| Crystal | Space group | System | Theory | Remark | Result | expt. |
|---|---|---|---|---|---|---|
| Li5YS4 | P2/m, #10 | element: Li | harmonic phonons in HSE06 (as a correction to r2SCAN's) | - | per-axis RMS thermal displacement of Li atoms at 0 K from HSE06 0.0995 Å; per-axis RMS thermal displacement of Li atoms at 298 K from HSE06 0.164 Å | - |
| BaCaMgP2 | Cmc21 | - | DFT (r2SCAN) | - | lattice contribution to the thermal conductivity at 300 K, maximized over direction (Boltzmann equation, r2SCAN functional) 3.61 W/(m·K) | - |
| MgIn2GeN4 | I-42m, #121 | - | Boltzmann equation in r2SCAN+rVV10 | - | relative coherence contribution to the lattice thermal conductivity at 300 K (BTE, r2SCAN) 0.15 %; max-to-min anisotropy ratio of the phonon thermal conductivity at 300 K from r²SCAN BTE calculations 1.10; lattice thermal conductivity along the least conductive direction at 300 K (BTE, r2SCAN) 60.10 W/(m·K); mean relative phonon linewidth at 300 K (dispersion-corrected r2SCAN) 0.4 %; isotropic average of the lattice thermal conductivity tensor at 300 K (Boltzmann transport, r2SCAN meta-GGA) 63.93 W/(m·K) | - |
| CaCuAs2 | Pnma, #62 | - | phonons alone in r2SCAN, at 300 K | - | electron mean free path λ at 300 K (r2SCAN) 3.5 nm | - |
| InAlN2 | Pmc2_1, #26 | - | r2SCAN+rVV10 | - | mean atomic volume 12.7 Å3/atom | - |
| LiTlZnSe2 | P3m1 | - | DFT (r2SCAN) | - | mass density 6.01 g/cm3 | - |
| Mg2ZnTe3 | Cc, #9 | - | DFT (r2SCAN) | - | magnetic moment per atom 0.00 μB per atom | - |
| IrN2 | P2_1/c, #14 | - | hybrid DFT (HSE06) | - | lattice contribution to the thermal conductivity at 300 K, maximum over all directions (Boltzmann transport, HSE06) 199.49 W/(m·K); HSE06 isotope effect P = κ_pure/κ_nat − 1 on the lattice thermal conductivity at 300 K 6.2 % | - |
| sphalerite (ZnS) | - | - | r2SCAN+rVV10 | - | mean atomic volume 19.4 Å3/atom | volume 19.09 Å³/atom (diffraction) |
| IrPtB | Fdd2 | (111) surface | DFT (r2SCAN) | - | surface energy σ 1.90 J/m2 | - |
| Ni5(SO3)4Br2 | P-1, #2 | - | r2SCAN+U | - | shear modulus 34 GPa; Young's modulus E 88 GPa | - |
| CaHf4O9 | C2/m, #12 | - | DFT (r2SCAN) | - | mass density 8.72 g/cm3; energy above the lowest-energy combination of other phases 120 meV/atom; energy of cohesion 7.42 eV atom⁻¹ | - |
| Rb3O | P6_3/mcm, #193 | - | DFT (r2SCAN) | - | mass density 2.03 g/cm3; energy above the lowest-energy combination of other phases -3 meV/atom; energy of cohesion 2.08 eV atom⁻¹; electronic DOS g(EF) 0.42 per eV per atom | - |
| Ga8GeO14 | Pmc21 | - | DFT (r2SCAN) | - | calculated VBM–CBM gap 2.23 eV | - |
| Cu3TaSe2S2 (110) | Cmm2, #35 | - | DFT (r2SCAN) | may be polar | surface energy σ 0.67 J/m2 | - |
| RhSi | Pnma, #62 | - | DFT (r2SCAN) | - | electron–phonon coupling constant times mean square phonon energy (r2SCAN, including any spin–orbit correction) 162 meV²; logarithmic average phonon frequency ω_log in r2SCAN, including any spin-orbit correction 15.1 meV | - |